DFT results

[DFT (PBEsol)] intermetallic Lu4IrAuAg2 in R-3m, -3.6% uniaxial deformation along [0001], cell otherwise fixed: mean nearest-neighbour distance = 2.823 Å, d_min(Ag–first shell) = 2.840 Å, distance from silver to the furthest atom in its first coordination sphere = 3.421 Å
[hybrid DFT (HSE06)] mercury iodide HgI2, free-standing 2D crystal: EA = 4.82 eV
[PBE0] cubic perovskite KNbO3, uniaxial strain ∥ [111]: -2.4%: calculated smallest direct gap = 4.053 eV
[rev-vdW-DF2] ordered GeS0.5Se0.5 in Pmc21: mass per unit volume = 4.764 g cm⁻³, mean nearest-neighbour distance = 2.486 Å
[LAK] intermetallic CuSn4 in I4/mmm: D(E) averaged from about 0.2 eV below to about 0.2 eV above EF = 0.406 states/eV per atom
[HSE06@PBE] SnBiSbTe4, free-standing 2D crystal, +3% in-plane uniaxial strain perpendicular to the shortest lattice vector, other dimensions fixed: EA = 4.46 eV
[revPBE] gallium bismuth iodide Ga2BiI in P-6m2: D(E) averaged from about 0.2 eV below to about 0.2 eV above EF = 0.249 states/eV per atom
[MACE-MPA-0 (machine-learned potential)] scandium yttrium gallium nitride Sc3YGa2N6 in Cm: bulk modulus = 112 GPa
[DFT (PBEsol)] yttrium scandium oxide YScO3 in P3m1: lowest optical phonon frequency at Γ (imaginary shown as negative) = 158.2 cm^-1, relative permittivity εr (electronic contribution, averaged over directions) = 4.830
[revPBE] indium gallium aluminum nitride InGa4AlN6 in Cm (remark: doubtful: it includes the strain energy of another functional's geometry): formation energy = -0.47 eV per atom
[DFT (PBEsol)] TaNO in C2/m, +1% (001) biaxial strain: cell parameter a = 13.15 Å, unit cell dimension b = 3.889 Å, c lattice constant = 6.656 Å, mass per unit volume = 8.648 g cm⁻³, mean nearest-neighbour distance = 1.947 Å, d_min(Ta–first shell) = 1.905 Å [experimental value: TaNO (C2/m): a = 12.931, b = 3.874, c = 6.698 Å (powder X-ray diffraction, on the paper's own axes)]
[HSE06@PBE] GaN5O14 in I-4, under 4.5 GPa: calculated bandgap energy = 4.19 eV
[PBE0@PBE] ordered MoS1.5Se0.5 in Pm: calculated bandgap energy = 1.90 eV [experimental value: MoS1.5Se0.5 (alloy, P63/mmc): optical gap = 1.79 eV (1 layer, photoluminescence)]
[DFT (r2SCAN)] K2AgAlCl6 in Fm-3m: calculated bandgap energy = 2.88 eV
[PET-OMat-S (machine-learned potential)] W3Mo2 in C2/m: volume = 16.0 Å^3/atom
[PBE0] magnesium cadmium zinc oxide MgCdZnO3 in P3m1, uniaxial strain ∥ [1-100]: -1.5%: calculated smallest direct gap = 3.196 eV
[DFT (PBEsol)] titanium molybdenum silicide Ti3MoSi8 in C222, -0.5% (001) biaxial strain: volume = 13.5 Å^3/atom
[DFT (r2SCAN)] titanium niobium oxide TiNb3O8 in Immm, -2% (001) biaxial strain: distance from titanium to the furthest atom in its first coordination sphere = 1.941 Å, lattice strain perpendicular to the (001) planes = 0.808 %
[PET-OMat-S (machine-learned potential)] NaCl-type MnTe, lattice fixed to that of CrTe: longitudinal sound speed in the polycrystalline material = 3.730 km/s, polycrystalline transverse sound velocity = 1.864 km/s, ΘD (elastic) = 217.3 K [experimental value: unstrained MnTe (hexagonal, P63/mmc): longitudinal speed of sound = 3.42 km/s (82 K, in 40 kOe magnetic field), transverse speed of sound = 1.83 km/s (81 K, in 40 kOe magnetic field), Debye temperature = 160 K]
[DFT (PBE)] CsBiNb2O7 in P4/mmm: calculated smallest direct gap = 2.037 eV
[DFT (PBE)] NiAs-type NiSb: volume = 17.5 Å^3/atom [experimental value: volume = 17.22 Å³/atom (diffraction)]
[LDA+U] CrAlO2Cl2 in Pmm2, uniaxial strain ∥ [010]: -1.5%: magnetic moment per atom = 0.50 Bohr magnetons per atom
[DFT (PBE)] BaTe2 in I4/mcm, +2% biaxial strain in the (001) plane: electron band mass = 0.34 mₑ
[DFT (PBE)] intermetallic YScPb in I4/mmm (remark: without LO-TO splitting): ω_max(Γ) = 211 cm^-1
[DFT (PBEsol)] tungsten rhenium oxide WReO6 in P4/mmm (remark: doubtful: it includes the strain energy of another functional's geometry): formation energy = -1.94 eV per atom
[PET-OMAD-S (machine-learned potential)] MgCd5As4 in P-42m: lowest optical phonon frequency at Γ (imaginary shown as negative) = -60.96 cm^-1
[PET-OMat-S (machine-learned potential)] chromium iron nickel phosphide CrFeNi2P2 in P-62m, +1.5% (0001) biaxial strain: total energy per atom referenced to zero strain = 4.153 meV per atom, mean biaxial stress (tension positive) = 4.292 GPa
[HSE06@PBE] Ga2AlBAs4 in Pm, at 3 GPa: calculated bandgap energy = 1.21 eV
[PET-MAD-S 1.6 (machine-learned potential)] intermetallic HfScW2Mo2 in Imm2: G_VRH = 81.54 GPa, E_VRH = 209.9 GPa
[PBE+D3(BJ)] GeSSe in P3m1: cell parameter a = 3.505 Å, c lattice constant = 5.853 Å, mass per unit volume = 4.897 g cm⁻³, mean nearest-neighbour distance = 2.480 Å [experimental value: GeSSe (β): density = 3.6 g/cm³ (phase obtained by shock compression)]
[PBE+D3] Mg2PBr in R3m: calculated bandgap energy = 0.49 eV
[PET-MAD-S 1.6+D3(BJ) (machine-learned potential)] W3MoSe4Te4 in Pmm2, uniaxial strain ∥ [001]: +2%: volume = 23.6 Å^3/atom